First-principles data

Compound; Space group; Case; Method; Remark; Result; measured
Ni3PdCr2P3; Amm2; -; TPSS; -; "electronic density of states near the Fermi level (within about 0.4 eV) 0.629 states/eV per atom; spin polarization around the Fermi energy 4.36 %; maximum spin magnetic moment on a single atom 2.429 μB"; -
TaNiGe; P63mc; -; r²SCAN+rVV10; -; formation energy per atom -0.4 eV/atom; -
HfAu2In; Fm-3m; -; HSE06; doubtful; Fermi-surface average of vF 9.718 10⁵ m/s; -
GeSiC3; R-3m; -; HSE06; -; calculated Eg 0.8 eV; -
GaIn2Cu3O6; C2/m; -; PET-OMat-S (machine-learned potential); -; "modulus of rigidity (Hill average) 45.07 GPa; Young's modulus E in the Hill approximation 121.0 GPa; polycrystalline Poisson's ratio ν (Hill average) 0.342; longitudinal sound speed in the polycrystalline material 5.530 km/s; isotropic aggregate VS 2.711 km/s; Debye temperature from elastic wave velocities 383.3 K"; -
Al6LuY; P-6m2; -; r²SCAN+SOC; doubtful; electronic density of states near the Fermi level (within about 0.2 eV) 0.305 states/eV per atom; -
SnY2CaO6; R3; -; G0W0+BSE; -; "exciton binding energy (lowest direct state) 0.547 eV; energy of the first bright exciton 4.920 eV; index of refraction at 589 nm (excitons included) 2.047"; -
Sr3V2O8; R-3m; +1.5% biaxial strain in the (10-10) plane; LC-ωPBE; -; calculated direct gap Eg,dir 11.03 eV; unstrained Sr3V2O8 (R-3m): band gap 3.75 eV (powder, UV-vis diffuse reflectance)
RbBe4As3; P4/mmm; -; r²SCAN; -; effective mass of electrons 0.38 m₀; -
NbRb3SeTe3; R3m; biaxially strained by -2.4% in the (0001) plane; LDA; -; "E_strained − E_unstrained 3.626 meV per atom; mean in-plane normal stress in the tension-positive convention -0.589 GPa"; -
PtSnSe; Pca21; -; r²SCAN; -; "a 6.320 Å; lattice constant b 6.336 Å; c 6.295 Å; crystal density 10.35 g/cm3; ⟨dNN⟩ 2.618 Å"; -
AlSc2LaN4; R3m; -; PET-OMAD-S (machine-learned potential); -; bulk modulus B 175 GPa; -
Al2ZnO4 spinel; -; ε = -2.25% along [111], all other strain components zero; HSE06; -; calculated direct gap Eg,dir 6.052 eV; -
BiGa2SbO8; Cmmm; -; r²SCAN; -; calculated direct gap Eg,dir 0.581 eV; -
PdNa2O3; C2/m; -; SOGGA11; doubtful; mh* (harmonic average over directions) 2.263 m₀; -
In2Zr; Fddd; -; OFR2; -; electronic density of states near the Fermi level (within about 0.2 eV) 1.066 states/eV per atom; -
BiCaS2Br; C2/m; biaxially strained by +1% in the (010) plane; GW (G0W0 from PBE); -; calculated Eg 3.1 eV; -
rutile GeO2; P42/mnm; -1% uniaxial strain along [110]; B3LYP; -; calculated Eg 4.0 eV; unstrained GeO2 (rutile, P42/mnm): band gap 4.68 eV (10 K, optical absorption)
HfMg5; Cmmm; -; PBEsol; -; bulk modulus B 48 GPa; -
Co4P4SeS3; R3; -; HSE06; -; "mh* (harmonic average over directions) 0.339 m₀; energy of mixing ΔE_mix (reference states: CoPSe and CoPS, both in space group P213) 11.49 meV per atom"; -
InGa3N2As2; P3m1; -; PBEsol; -; formation energy per atom 0.0 eV/atom; -
SnPb3S2Se2; Cmmm; -; PBEsol; without LO-TO splitting; top zone-centre optical mode 215 1/cm; -
Pt2Ti2GeC; R3m; -; rSCAN; -; mh* (harmonic average over directions) 0.505 m₀; -
CdZn6Te7; R3m; -; PBEsol; -; "mh* (harmonic average over directions) 0.263 m₀; modulus of rigidity (Hill average) 22.05 GPa; Young's modulus E in the Hill approximation 57.46 GPa; c11 82.13 GPa; c12 33.19 GPa"; -
Ga2Ni3Mn; P-3m1; biaxially strained by +0.75% in the (0001) plane; HSEsol; doubtful; volume 12 Å3/atom; -
GaInAlBAs4; Pm; external pressure of 3 GPa; r²SCAN+D3(BJ)-ATM; -; volume 21 Å3/atom; -
Sn2GeSi9; P3m1; -; PBEsol; -; formation energy per atom 0.1 eV/atom; -
rock-salt SrO; Fm-3m; -; HSE06+BSE; -; "exciton binding energy (lowest direct state) 0.432 eV; energy of the first bright exciton 4.432 eV; index of refraction at 589 nm (excitons included) 2.071"; refractive index 1.8695 (at 600 nm)
IrRuMoO6; P3m1; biaxially strained by +0.5% in the (0001) plane; r²SCAN; -; "electronic density of states near the Fermi level (within about 0.2 eV) 0.247 states/eV per atom; spin polarization around the Fermi energy 10.35 %; maximum spin magnetic moment on a single atom 1.367 μB; E_strained − E_unstrained 0.829 meV per atom; mean in-plane normal stress in the tension-positive convention 2.746 GPa"; -
Ni5Ta; Cmmm; biaxially strained by -0.75% in the (001) plane; HSE06; -; calculated Eg 0.0 eV; -
Ga3AlMg2O8; R-3m; -; r²SCAN; -; lowest optical-branch frequency at the BZ center (negative for an imaginary mode) 139.0 1/cm; -
Al6TeO12; R-3; -; HSE06; -; Debye temperature from elastic wave velocities 821.1 K; -